Simulation summary

Task: estimate the r2SCAN result for NiBeSi (P-62m).
Answer: magnetization M 0.00 μB/atom

Q: What does r2SCAN+rVV10 give for the (120) surface of VTe2 (Pnnm)?
A: The work function is 5.19 eV.
Experiment gives VTe2 (P-3m1) a work function of 4.7 eV (film, 1 layer, (001) face, 300 K, synchrotron photoemission).